Formula	Space group	Functional	Remark	Result	experimental value
PbTe	Cm	r2SCAN shifted to the HSE06 gap with spin–orbit coupling	-	refractive index n (λ → ∞) 4.19; high-frequency dielectric constant ε_∞ 17.5; index of refraction at 589 nm 4.78; long-wavelength birefringence 0.501; birefringence (λ = 589 nm) 0.440; direct optical absorption onset E_onset at 1 μm⁻¹ 0.82 eV	PbTe (Fm-3m): refractive index = 5.64, electronic permittivity = 32.8
Sr2Zn5Sn	Cmcm	DFT (r2SCAN)	-	number of electrons in occupied 3d states per Zn atom 10; zinc 3d band centre (filled states only, Fermi level at zero) -7.35 eV; number of electrons in occupied 5s states per Sn atom 1.7; tin 5s band centre (filled states only, Fermi level at zero) -7.17 eV; number of electrons in occupied 5p states per Sn atom 4.1; tin 5p band centre (filled states only, Fermi level at zero) -1.78 eV	-
Ti4CrBi2	I4/mcm	DFT (r2SCAN)	-	atomic volume 20 A^3/atom	-
MnPd8Al2	C2/m	DFT (r2SCAN)	-	net spin moment 0.0 μ_B/atom	-
SrMg7Al5	Imm2	DFT (r2SCAN)	-	atomic volume 21 A^3/atom	-
TiTaIr2	P4/mmm	DFT (r2SCAN)	-	atomic volume 15 A^3/atom	-
Zr2V3Ge4	Pnma	DFT (r2SCAN)	-	shear modulus of elasticity 99.0 GPa; Young's modulus 239 GPa; ν 0.21; mass per unit volume 7.25 g/cm³; incompressibility K 136 GPa; A^U 0.04	-
L21 Co2MnSi	-	DFT (r2SCAN)	-	mean Bader effective charge Q_B of Co -0.38 e; mean Bader effective charge Q_B of Mn 0.62 e; mean Bader effective charge Q_B of Si 0.14 e	-
Mn4Al11	P-1	DFT (r2SCAN)	-	first-neighbor distance r(Mn–Al) 2.42 Å	-
La2NiGa2	C2/m	DFT (r2SCAN)	-	resistivity × MFP, worst axis 44.0 ×10⁻¹⁶ Ω m²	-
Ca2RhTaO6	P21/c	r2SCAN with spin–orbit coupling	-	r2SCAN band gap with spin-orbit coupling 1.53 eV	-
Ba3Ta6Si4O26	P-62m	DFT (r2SCAN)	-	principal component of the electric field gradient at the barium site -1.92 ×10²¹ V/m²; barium electric field gradient (EFG) asymmetry parameter 0.37; magnitude of e²qQ/h at the Ba site 11.0 MHz; highest Ba NQR frequency 5.60 MHz; principal component of the electric field gradient at the tantalum site -16.7 ×10²¹ V/m²; tantalum electric field gradient (EFG) asymmetry parameter 0.04	-
Er6Cu16Al7	Fm-3m	DFT (r2SCAN)	4f levels left out	computed energy gap 0.0 eV	-
PdAuBi2	P-3m1	DFT (r2SCAN)	-	N(E_F) 0.39 per eV per atom	-
Tb2CBrCl	P3m1	r2SCAN+rVV10	-	m*_DOS (electrons) 1.5 mₑ; effective density of states in the conduction band at room temperature 4.5e+19 cm^-3; energy separation to the next conduction band 3.40 eV; hole effective mass 1.3 mₑ; valence band DOS mass 7.0 mₑ; hole effective density of states (Nv) at room temperature 4.6e+20 cm^-3	-
Ce(IO3)2F2	Pna2_1	DFT (r2SCAN)	-	number of electrons in occupied 2p states per O atom 4.8; DOS-weighted average of E − E_VBM over occupied O 2p states -1.97 eV; number of electrons in occupied 2p states per F atom 5.4; DOS-weighted average of E − E_VBM over occupied F 2p states -2.76 eV	-